DFT results

mTASK predicts that ZrPtGa (P-62m, #189) has an electronic DOS in a window of about ±0.4 eV centered on the Fermi energy of 0.252 states/eV per atom.
HSE06 gives lead replacing silver in AgAlO2 (silver aluminium oxide) (P6_3/mmc, #194) (site fraction 1/8) (remark: doubtful) a calculated largest eigenvalue gap in the neighborhood of the Fermi level of 0.903 eV. Experiment gives undoped AgAlO2 (Pna21) a band gap of 2.95 eV (powder).
r²SCAN gives the (110) surface of Sc2NiGa (P4/mmm) (4.5 Å film) an electronic DOS in a window of about ±0.2 eV centered on the Fermi energy of 1.205 states/eV per atom.
r²SCAN predicts that the (100) surface of Ca2Pd2Ag (Immm) (4.5 Å film) has an E_surf of 1.00 J/m^2.
SG4 predicts that Sn substituting for Si in CaPd2GeSi (I4mm) (1 in 5) has a substitutional energy of 0.59 eV.
PBEsol gives MnFeSnF6 (C2, #5) a highest spin moment of any atom of 4.330 μB.
r²SCAN predicts that Rb4STe (R-3m, #166) has an a-axis lattice constant of 5.778 Å, a c of 28.30 Å, a density ρ of 3.054 g/cc, an average nearest-neighbor distance of 3.433 Å and an average bond length from S to its 8 closest atoms of 3.447 Å.
r²SCAN+D3(BJ)-ATM gives neutral zirconium on the zinc site (site 1 of 2) in HfZr12Zn3 (P4/mmm, #123) (32-atom supercell, referenced to the pure elements) a ΔEf of 1.56 eV.
PBEsol gives the (100) surface of ZrTiSi2 (Pmn21) (5.6 Å film) a vacuum work function of 3.94 eV.
SevenNet-0 (machine-learned potential) predicts that Ni4CuSe8 (F-43m, #216) has a mean atomic volume of 19.6 A^3/atom.
BEEF-vdW predicts that Zn substituting for Ni (site 4 of 4) in Pd3Ni7 (P-6m2) (14.3% Zn) has an electronic DOS in a window of about ±0.4 eV centered on the Fermi energy of 1.384 states/eV per atom, a spin polarization near the Fermi level of -52.96 %, a total spin moment ms of the cell of 3.795 μB and a highest spin moment of any atom of 0.750 μB.
MACE-MPA-0 (machine-learned potential) gives PtCu2Al (F-43m, #216) a mean atomic volume of 13.4 A^3/atom.